First-principles data

Within r2SCAN meta-GGA, Ni4Pt2PdFe (space group No. 115) is found to have a calculated bandgap energy of 0.0 eV.
Pd6Si (space group No. 123) (under 4 GPa) was studied in M06-SX, where its calculated bandgap energy equals 0.0 eV.
Within WC, americium (Am) (space group No. 139) is found to have a calculated bandgap energy of 0.0 eV. Experiment gives Am (P63/mmc) a band gap of 0 eV (a metal, no gap).
Within EV93, Al4GaInSb4As2 (space group No. 8) is found to have a calculated bandgap energy of 0.5 eV.
Within HSE06+D3(BJ), AsSeCl (space group No. 11) is found to have a calculated bandgap energy of 1.7 eV.
CoMo4Nb (space group No. 216) was studied in DFT-LDA (remark: not the ground state), where its calculated bandgap energy equals 0.0 eV.
RhMo (space group No. 51) was studied in HSE06 hybrid DFT, where its calculated bandgap energy equals 0.0 eV. Measurements on RhMo (phase not stated) find a band gap of 0 eV (a metal, no gap).
ordered Cs0.5K2.5P (space group No. 156) was studied in HSE06 hybrid DFT, where its calculated bandgap energy equals 0.7 eV.
Within LDA (VWN), NiAs-type SnIr ((11-20) biaxial strain, ε = -1.5%) is found to have a calculated bandgap energy of 0.0 eV.
Within revM06, carbon dioxide phase III is found to have a calculated bandgap energy of 10.2 eV.
Al4PtCoRh2 (space group No. 166) ((0001) biaxial strain, ε = -2%) was studied in HISS, where its calculated bandgap energy equals 0.0 eV.
Within mBJ, AcCd2BiO6 (space group R3) (R3 order with 40% unlike pairs) is found to have a calculated bandgap energy of 2.2 eV.
Within r2SCAN meta-GGA, PbSnPd5 (space group No. 123) (cell parameters taken from Pd5SnGe) is found to have a calculated bandgap energy of 0.0 eV.
Within r2SCAN meta-GGA, Zn12TaHfY2 (space group No. 187) is found to have a calculated bandgap energy of 0.0 eV.
Within HSE06 hybrid DFT, Ag5PO4Se (space group No. 129) is found to have a calculated bandgap energy of 1.4 eV.
inverse perovskite Sr3GeO (space group No. 62) (ε_[010] = -2.4%, uniaxial) was studied in GW (G0W0 from r2SCAN) (remark: doubtful: the k-mesh, or the interpolation on it, may be too coarse), where its calculated bandgap energy equals 0.9 eV.